Simulation summary

[DFT (LDA)] Pd3P2S8 in P-3m1, nanosheet, N = 3 layers: harmonic average of the effective mass of holes over crystal directions = 1.197 m_0
[HSEsol] glaserite-type K3NaSe2O8, Nb replacing Se, site fraction 1/6: computed widest gap in the density of states around EF = 5.074 eV, computed ε(lowest unoccupied) − ε(highest occupied) = 0.000 eV, total magnetic moment per cell = 1 Bohr magnetons, maximum site-projected spin moment = 0.550 Bohr magnetons
[DFT-PBEsol] ordered AlAs0.75P0.25 in P-43m: ρ_calc = 3.398 g/cm3, mean nearest-neighbour distance = 2.414 Å, unit cell dimension a = 5.622 Å, average distance from As to its 4 nearest neighbors = 2.449 Å, average distance from P to its 4 nearest neighbors = 2.393 Å
[PBE+D3(BJ)] Bi2Sb4Se2Te7 in C2/m, nanosheet, 1-layer-thick film: E_form = -0.1 eV atom⁻¹
[EAM (force field)] FePt2Ni in Pmm2: volume = 12 Å³/atom
[DFT-PBEsol] WCrSi4 in C2/m, (110) surface, 11.6 Å film (remark: doubtful): surface energy per unit area = 2.5 J m-2
[MACE-MPA-0 (machine-learned potential)] Sn8Sb4Br3Cl in R-3m: compression modulus = 31 GPa
[DFT-PBEsol] InAlAs2 in R3m, Ga substituting for Al (site 2 of 2), 1 in 8: unit cell dimension a = 4.160 Å, unit-cell parameter c = 40.80 Å, average of the 4 shortest interatomic distances from the doping site = 2.504 Å, relative variation of the volume per atom = -0.052 %
[DFT-PBE] W2Ag(11-20) surface in P-3m1, slab thickness = 6.9 Å: computed Eg = 0.0 eV
[r2SCAN+rVV10] 4H-SnS2 in P63mc, sheet, 2 layers: VBM depth below vacuum = 7.0 eV [experiment: SnS2 (P-3m1): ionisation energy = 6.44 eV (single crystal, 300 K, slight surface contamination, possible band bending, XPS)]
[DFT-PBEsol] AuCuIn2O4(010) surface in C2/m, slab thickness = 8.3 Å: VBM depth below vacuum = 4.6 eV
[DFT-PBE] Pb2SnTiO6 in Pm, neutral O vacancy (next to 2 Sn), 30 atoms/cell: average outward relaxation of the first-neighbor shell around the defect = -0.192 Å, maximum host-atom displacement = 0.230 Å
[mBJ] CdCr2Se4 spinel: magnetic moment = 0.9 μB/atom [experiment: saturation moment per atom = 0.8443 μB (single crystal, 4.5 K, dc saturation magnetization at 60 kOe)]
[optB88-vdW] Mg2Zn2S3Se(11-20) surface in P3m1, slab thickness = 7.9 Å (remark: doubtful: it includes the strain energy of another functional's geometry): surface energy per unit area = 0.7 J m-2
[DFT-PBEsol] Sr2HfTiO6(100) surface in I4/m, slab thickness = 8.4 Å: VBM depth below vacuum = 6.2 eV
[DFT (LDA)] RuCuAl4 in P4/mmm, (101) surface, 10.0 Å film: computed Eg = 0.0 eV
[MACE-MPA-0 (machine-learned potential)] HfTaZr2Nb4W4 in Pmm2: G_Hill = 66.50 GPa, aggregate Young's modulus Y (VRH) = 177.4 GPa, maximum phonon frequency at Γ (simulation cell) = 235.4 cm⁻¹, formation energy referenced to the Pmma phases of HfZrNb2W2 and TaZrNb2W2 = 2.984 meV atom⁻¹
[DFT-PBE] MnSb(11-20) surface in P6_3/mmc, slab thickness = 6.0 Å: vacuum work function = 4.1 eV
[DFT-PBEsol] Pt2CoNi5 in Immm: average distance from Co to its 12 nearest neighbors = 2.554 Å
[DFT-PBEsol] K8Sn3SiO12 in Pm: harmonic average of the effective mass of holes over crystal directions = 3.260 m_0
[DFT-PBE] W2GeSiO8 in Pmmm, neutral O vacancy (next to 2 Si), 36 atoms/cell: maximum host-atom displacement = 0.782 Å
[HSEsol] InGaPAs(11-20) surface in P3m1, slab thickness = 4.1 Å: computed Eg (direct) = 2.421 eV
[DFT (LDA)] InGa2Al2As5(010) surface in Imm2, slab thickness = 4.0 Å: electron affinity (EA) = 4.1 eV
[DFT-PBEsol] zinc-blende CdS in F-43m, neutral interstitial H atom, in the sulfur-rich limit, using a cell of 32 atoms: defect formation enthalpy ΔHf = 1.6 eV